Zn<sub>2</sub>CdTe<sub>3</sub> (space group I-4m2) by DFT-PBEsol => V/N 30 Å³ per atom
vacancy-ordered double perovskite SnRb<sub>2</sub>Cl<sub>6</sub>, at 2 GPa by DFT-r2SCAN => V/N 26 Å³ per atom [observed: SnRb2Cl6 (Fm-3m) at ambient pressure: volume = 28.94 Å³/atom (diffraction)]